AgYCs2Cl6 in P4/mmm, #123, P4/mmm order with 33% unlike pairs
functional: PET-OMat-S+D3(BJ) (machine-learned potential)
volume: 31.7 Å³/atom

Sn5C4Ge in R3m
functional: DFT (PBEsol)
volume: 18.1 Å³/atom

face-centered cubic tantalum metal
functional: BLYP
volume: 19.2 Å³/atom
measured: Ta (P-421m): volume 18.44 Å³/atom (295 K, diffraction)

Cr5TaN6 in P-6m2, #187
functional: DFT (PBE)
volume: 8.6 Å³/atom